{"compound": "Nb2WMo intermetallic", "space_group": "Cmm2", "system": "(0 1 0) slab, 4.6 Å film", "method": "GGA-PBE", "WF [eV]": 4.4}
{"compound": "niobium-tin", "system": "(111) film, about 7 Å thick", "method": "GGA-PBEsol", "WF [eV]": 4.7}
{"compound": "VTaC2", "space_group": "R-3m", "system": "(10-10) surface, 4.4 Å film", "method": "r2SCAN meta-GGA", "WF [eV]": 4.5}
{"compound": "TaN", "system": "(10-10) film, about 8 Å thick, with V for the outermost Ta", "method": "GGA-PBE", "WF [eV]": 3.2}
{"compound": "TaNbC2", "space_group": "P-6m2", "system": "(11-20) surface, 3.7 Å film", "method": "GGA-PBE", "remark": "doubtful: the k-mesh, or the interpolation on it, may be too coarse", "WF [eV]": 4.0}
{"compound": "NiAs-type BiNi(10-10) surface", "system": "14.2 Å film", "method": "PW91", "WF [eV]": 4.2}
{"compound": "tantalum molybdenum sulfide (TaMoS4)", "space_group": "Pm", "system": "sheet, 1 layer", "method": "optB88-vdW", "WF [eV]": 6.2}
{"compound": "B2 FeRh", "space_group": "Pm-3m", "system": "(110) surface, 6.3 Å film", "method": "r2SCAN meta-GGA", "WF [eV]": 4.8}
{"compound": "B20 CoSi", "space_group": "P213", "system": "(001) surface, 8.8 Å film", "expt.": "CoSi (P213): work function = 4.87 eV (polycrystal)", "method": "GGA-PBE", "WF [eV]": 4.5}
{"compound": "copper tin oxide (CuSnO2)", "space_group": "P4mm", "system": "sheet, 3 layers", "method": "LDA+U", "remark": "doubtful: the k-mesh, or the interpolation on it, may be too coarse", "WF [eV]": 5.3}
{"compound": "PtInGa intermetallic", "space_group": "F-43m", "system": "(1 1 0) slab, 8.8 Å film", "method": "WC", "WF [eV]": 4.4}
{"compound": "platinum diselenide", "system": "Sb_Se in a sheet, 12.5% Sb", "method": "r2SCAN meta-GGA", "remark": "doubtful", "WF [eV]": 5.8}
{"compound": "vanadium tungsten nitride (VWN2)", "space_group": "Imm2", "system": "(1 0 0) slab, 5.7 Å film", "method": "GGA-PBE", "WF [eV]": 4.4}
{"compound": "NiCu", "system": "(101) film, about 8 Å thick ({111} on the underlying cubic axes), with Al for the outermost Cu", "method": "RPBE", "WF [eV]": 4.6}
{"compound": "CGeSi4", "space_group": "Imm2", "system": "(010) surface, 5.4 Å film", "method": "GGA-PBEsol", "WF [eV]": 5.1}
{"compound": "vanadium disulfide", "space_group": "P-3m1", "system": "sheet, 3 layers", "method": "GGA-PBEsol", "WF [eV]": 5.6}
{"compound": "Td-tungsten ditelluride", "system": "sheet, 2 layers", "expt.": "WTe2 (Pmn21): work function = 4.9 eV ((001) face, laser ARPES)", "method": "PBE+D3(BJ)", "WF [eV]": 4.4}
{"compound": "Pt2Mo-type VNi2(0 0 1) surface", "space_group": "Immm", "system": "15.0 Å film", "method": "GGA-PBEsol", "WF [eV]": 5.0}
{"compound": "SiWO4(1 0 0) surface", "space_group": "Cmmm", "system": "12.7 Å film", "method": "GGA-PBEsol", "WF [eV]": 5.3}
{"compound": "PdAuSn2", "space_group": "P-3m1", "system": "(11-20) surface, 8.3 Å film", "method": "GGA-PBE", "WF [eV]": 4.5}
{"compound": "D023 HfAl3", "space_group": "I4/mmm", "system": "(100) surface, 3.9 Å film", "method": "DFT-LDA", "WF [eV]": 4.2}
{"compound": "ScTaRuFe", "space_group": "P4mm", "system": "(110) surface, 8.7 Å film", "method": "GGA-PBEsol", "WF [eV]": 4.4}
{"compound": "InAl4 intermetallic", "space_group": "I4/mmm", "system": "(1 1 0) slab, 8.5 Å film", "method": "GGA-PBEsol", "WF [eV]": 4.2}
{"compound": "orthorhombic nickel germanide(0 0 1) surface", "system": "11.5 Å film", "method": "GGA-PBEsol", "WF [eV]": 4.5}